Calculated properties

Within HSE06 + spin-orbit coupling, p-type carriers in Ag2S3 (Fdd2) is found to have a Seebeck coefficient S at T = 600 K and doping concentration 1e+18 cm⁻³ of 525 μV/K, a Seebeck coefficient S at T = 600 K and doping concentration 1e+19 cm⁻³ of 329 μV/K, a Seebeck coefficient S at T = 600 K and doping concentration 1e+20 cm⁻³ of 150 μV/K and a Seebeck coefficient S at T = 600 K and doping concentration 1e+21 cm⁻³ of 39 μV/K.

Within r2SCAN, SrBi2HfO6 (R3) is found to have a static relative permittivity of 34.3.

Within r2SCAN, KZn4Sb3O12 (R3) (remark: signs depend on the cell's orientation) is found to have a piezoelectric modulus e11 of -0.37 C m⁻², a piezoelectric modulus e14 of -0.05 C m⁻², a piezoelectric modulus e15 of 0.06 C m⁻², a piezoelectric modulus e22 of 0.20 C m⁻², a piezoelectric modulus e31 of 0.09 C m⁻² and a piezoelectric modulus e33 of -0.06 C m⁻².

Within r2SCAN + spin-orbit coupling, conduction electrons in Pb4Zr3TiO12 (P1) is found to have a Seebeck coefficient S at T = 900 K and doping concentration 1e+18 cm⁻³ of -763 μV/K, a Seebeck coefficient S at T = 900 K and doping concentration 1e+19 cm⁻³ of -564 μV/K, a Seebeck coefficient S at T = 900 K and doping concentration 1e+20 cm⁻³ of -367 μV/K and a Seebeck coefficient S at T = 900 K and doping concentration 1e+21 cm⁻³ of -179 μV/K.

Within r2SCAN, LiRhIn2 (Fm-3m) is found to have a superconducting gap Δ of 0.019 meV, a London length λL of 32 nm, a coherence length of 7800 nm, an electronic specific heat coefficient γ including electron-phonon enhancement of 4.5 mJ/(K² mol of formula units), a density of states at the Fermi level for both spins of 0.35 per eV per atom and a ħω_p of 7.1 eV.

Within r2SCAN, TaSn2 (Fddd) (calculated at 300 K) is found to have an ω at 50% κph accumulation of 36 cm-1 and an ω at 90% κph accumulation of 132 cm-1.

Within r2SCAN + spin-orbit coupling, p-type carriers in wurtz-stannite Ag2CdSiS4 is found to have a Seebeck coefficient S at room temperature and doping concentration 1e+18 cm⁻³ of 517 μV/K, a Seebeck coefficient S at room temperature and doping concentration 1e+19 cm⁻³ of 322 μV/K, a Seebeck coefficient S at room temperature and doping concentration 1e+20 cm⁻³ of 146 μV/K and a Seebeck coefficient S at room temperature and doping concentration 1e+21 cm⁻³ of 55 μV/K.

Within HSE06 + spin-orbit coupling, BiInTe2 (R3m) is found to have a ni at room temperature of 1.7e+19 cm⁻³, a ni at 600 K of 3.4e+19 cm⁻³ and a ni at 900 K of 6.9e+19 cm⁻³.

LaCuF6 (R-3) was studied in HSE06, where its optical permittivity ε_opt equals 2.68, its refraction index equals 1.64, its refractive index anisotropy (Δn) equals 0.044, its normal-incidence reflectivity from ε∞ equals 0.058 and its electronic polarizability equals 9.89 Å³ per formula unit.

Within r2SCAN, the O 1s photoelectron line of LiNbO3-type LiTaO3 (reference: IrO2, in space group 136) is found to have a core-level binding energy referenced to the VBM of 527.67 eV, a core-level shift of -2.33 eV, an initial-state contribution to the core-level shift of -3.89 eV and a final-state contribution to the CLS of 1.56 eV.

PbSe (Cmcm) was studied in HSE06, where its optical permittivity ε_opt equals 14.6, its refraction index equals 3.82, its refractive index anisotropy (Δn) equals 0.854, its normal-incidence reflectivity from ε∞ equals 0.342 and its electronic polarizability equals 11.1 Å³ per formula unit. Experimentally, PbSe (Fm-3m) has an electronic permittivity of 22.9. Experimentally, PbSe (rock salt, Fm-3m) has a refractive index of 4.8 (300 K).

Within r2SCAN, Ce2(CN2)N2 (P-3m1) (remark: without LO-TO splitting) is found to have a maximum zone-center phonon frequency (no LO-TO splitting) of 2054 cm-1.

Within HSE06 + spin-orbit coupling, Ga8As7P (F-43m) is found to have an intrinsic Seebeck coefficient at 900 K with DOS scattering of -760 μV/K.

Within r2SCAN, Nd4N2Se3 (C2/c) is found to have an rms atomic displacement of neodymium per Cartesian direction at 298 K of 0.083 angstrom, an rms atomic displacement of nitrogen per Cartesian direction at 298 K of 0.085 angstrom and an rms atomic displacement of selenium per Cartesian direction at 298 K of 0.096 angstrom.

PbFCl-type TbOCl (calculated at 300 K) was studied in r2SCAN, where its frequency ω at which the normalized cumulative κL of 100 nm grains reaches 50% equals 103 cm-1 and its frequency ω at which the normalized cumulative κL of 100 nm grains reaches 90% equals 436 cm-1.

MgAl2Se4 (R-3m) was studied in r2SCAN+rVV10, where its F_vib(50 K) equals 37 meV per atom, its F_vib(100 K) equals 34 meV per atom, its F_vib(200 K) equals 17 meV per atom, its F_vib(298 K) equals -11 meV per atom, its F_vib(600 K) equals -136 meV per atom and its F_vib(1000 K) equals -361 meV per atom.